Formula, Symmetry, Functional, Result, expt.
Pt3Al, Pm-3m, MS1, density of states within about 0.2 eV of the Fermi level 0.600 states/eV per atom; mean Fermi velocity 3.881 10⁵ m/s, -
CoNi2Sn4, C2/m, WC, density of states within about 0.2 eV of the Fermi level 0.573 states/eV per atom, -
β-Ti3Au, -, HSE06 hybrid DFT, density of states within about 0.4 eV of the Fermi level 0.665 states/eV per atom, -
PbHfO3, Ima2, r2SCAN meta-GGA, calculated widest gap near the Fermi level 2.268 eV; calculated gap between filled and empty levels 2.268 eV, "PbHfO3 (perovskite, Pbam): band gap = 3.4 eV (optical measurement)"